crystal & space group & system & functional & remark & result & experiment \\
\hline
NbSe2 & P63/mmc & +1.5% uniaxial strain along [1-100] & rev-vdW-DF2 & - & electronic DOS in a window of about ±0.4 eV centered on the Fermi energy 0.624 states/eV per atom; E(ε) − E(0) 1.931 meV/atom; axial stress under uniaxial loading (tensile positive) 1.887 GPa & - \\
Cd7SSe4Te2 & R-3m & - & TASK & - & electronic DOS in a window of about ±0.4 eV centered on the Fermi energy 0.112 states/eV per atom & - \\
MoW3Si8 & Cmmm & - & PBEsol & - & electronic DOS in a window of about ±0.4 eV centered on the Fermi energy 0.131 states/eV per atom & - \\
In3AlRh2Cu2Fe4Hf4 & Fmm2 & (001)-plane biaxial strain: +1%, cell clamped out of plane & r2SCAN & - & electronic DOS in a window of about ±0.4 eV centered on the Fermi energy 0.668 states/eV per atom; DOS spin polarization near E_F -11.99 % & - \\
In2Au4BiSb & Amm2 & - & vdW-DF2 & - & electronic DOS in a window of about ±0.4 eV centered on the Fermi energy 0.396 states/eV per atom & - \\
WTa3As4 & P-1 & - & TPSS & - & electronic DOS in a window of about ±0.4 eV centered on the Fermi energy 0.410 states/eV per atom & - \\
Au4V & C2/m & - & PBEsol+SOC & - & electronic DOS in a window of about ±0.4 eV centered on the Fermi energy 0.778 states/eV per atom; maximum local spin moment 2.007 μ_B; maximum absolute m_orb over all atomic sites 0.076 μ_B & Au4V (I4/m): ordered moment 1 μB (for V, pulsed-field magnetization) \\
La5Nb2O12 & C2/m & - & vdW-DF-cx & doubtful: the cell may not be fully relaxed & electronic DOS in a window of about ±0.4 eV centered on the Fermi energy 0.111 states/eV per atom & - \\
Pb3Ba & R-3m & -0.8% isotropic strain within the (0001) plane & r2SCAN & - & electronic DOS in a window of about ±0.4 eV centered on the Fermi energy 0.467 states/eV per atom; E(ε) − E(0) 1.112 meV/atom; average in-plane stress (tensile positive) -0.533 GPa & - \\
Al7Ir5 & P3m1 & with the lattice vectors of Ir5Co7 & AM05 & - & electronic DOS in a window of about ±0.4 eV centered on the Fermi energy 0.412 states/eV per atom & - \\
Ga2Co4FeMn & R3m & (11-20)-plane biaxial strain: +3.6%, cell clamped out of plane & PBEsol & - & electronic DOS in a window of about ±0.4 eV centered on the Fermi energy 0.685 states/eV per atom; DOS spin polarization near E_F 13.37 %; maximum local spin moment 2.919 μ_B; E(ε) − E(0) 40.90 meV/atom; average in-plane stress (tensile positive) 14.63 GPa & - \\
Ni4RuCo3Si4 & P-1 & - & r2SCAN & doubtful: the cells may be in different spin or electronic states, so their differences needn't come from the stated change & electronic DOS in a window of about ±0.4 eV centered on the Fermi energy 0.764 states/eV per atom & - \\
PdNi11V2Ca2 & I4/mmm & under an applied pressure of 4 GPa & PBEsol & - & electronic DOS in a window of about ±0.4 eV centered on the Fermi energy 0.869 states/eV per atom & - \\
ZrMoGaC & P3m1 & - & r2SCAN & - & electronic DOS in a window of about ±0.4 eV centered on the Fermi energy 0.442 states/eV per atom & - \\
Co7Mo6 & R-3m & - & r2SCAN & - & electronic DOS in a window of about ±0.4 eV centered on the Fermi energy 1.081 states/eV per atom; DOS spin polarization near E_F -21.47 %; maximum local spin moment 1.843 μ_B & - \\
AlMo3C2 MAX phase & - & - & TPSS & - & electronic DOS in a window of about ±0.4 eV centered on the Fermi energy 0.724 states/eV per atom & - \\
V2IrCo & R-3m & - & HSE12s & not the ground state & electronic DOS in a window of about ±0.4 eV centered on the Fermi energy 0.502 states/eV per atom; DOS spin polarization near E_F 14.25 %; maximum local spin moment 1.952 μ_B & - \\
Cu6Ni5Mn & Immm & under an applied pressure of 9 GPa & SOGGA11 & - & electronic DOS in a window of about ±0.4 eV centered on the Fermi energy 1.031 states/eV per atom; DOS spin polarization near E_F -10.18 %; maximum local spin moment 3.201 μ_B & - \\
PdPt5Te12 & C2/m & - & LDA & - & electronic DOS in a window of about ±0.4 eV centered on the Fermi energy 0.381 states/eV per atom & - \\
Ni6PdPt2Fe3 & Pmm2 & under an applied pressure of 5 GPa & r2SCAN & - & electronic DOS in a window of about ±0.4 eV centered on the Fermi energy 0.654 states/eV per atom; DOS spin polarization near E_F -57.20 %; maximum local spin moment 3.307 μ_B & - \\
CO2 & Fm-3m & under an applied pressure of 6 GPa & rVV10 & - & electronic DOS in a window of about ±0.4 eV centered on the Fermi energy 0.730 states/eV per atom; H − H(Cmce) 3330 meV/atom & - \\
Al2Ni8P & Immm & +1.2% axial strain in the [100] direction & r2SCAN & - & electronic DOS in a window of about ±0.4 eV centered on the Fermi energy 0.703 states/eV per atom; E(ε) − E(0) 1.350 meV/atom; axial stress under uniaxial loading (tensile positive) 3.359 GPa & - \\
Fe & Fm-3m & up-up-down-down antiferromagnetic order & HSE06 & - & electronic DOS in a window of about ±0.4 eV centered on the Fermi energy 0.431 states/eV per atom; maximum local spin moment 2.788 μ_B & Fe (γ, Fm-3m): ordered moment 0.7 μB (for Fe, neutron diffraction) \\
AlFe5Ti6 & Immm & under an applied pressure of 12 GPa & r2SCAN & - & electronic DOS in a window of about ±0.4 eV centered on the Fermi energy 0.643 states/eV per atom & - \\